Calculated properties

crystal, symmetry, system, functional, remark, result, experiment
SrZrO₃, P4mm, -, DFT-PBE, -, average volume per atom 14.6 Å³/atom, SrZrO3 (Pnma): volume 13.79 Å³/atom (diffraction)
GdIr2Ga3, Cmcm, -, PBE+U, -, ΔH_f -0.62 eV per atom, -
Ge₂OF₅, C2/m, -, DFT-PBE, -, electron effective mass m* 0.57 m_e, -
alpha-TeVO₄, -, +1.5% uniaxial deformation along [100], DFT-PBE, -, first-shell V bond distance (max.) 2.085 Å; mean transverse strain ε_trans -0.259 %, -
Rb₂Fe₂Nb₄O₁₃, C2/m, -, PBE+U, -, "calculated lowest unoccupied minus highest occupied band energy on the Brillouin-zone sampling grid (can exceed the band gap, 0 if smaller than 0.1 eV) 1.45 eV", -
cubic CsO4Cl, F-43m, -1% uniaxial strain along [110], DFT-PBE, without LO-TO splitting, highest Γ-point phonon frequency 1014 1/cm, -
ordered CdTe₀.₅Se₀.₅, Cm, +3% uniaxial deformation along [010], DFT (r2SCAN), -, unit-cell edge length a 16.45 Å; lattice parameter b 4.636 Å; c-axis lattice parameter 7.631 Å; density 5.557 g cm⁻³; mean nearest-neighbour (NN) spacing 2.716 Å; d_min(Cd–first shell) 2.660 Å, -
SnZnO₂, R3m, -, DFT (LDA), doubtful: the gap is so narrow that the bands may be inverted, electron effective mass m* 0.42 m_e, -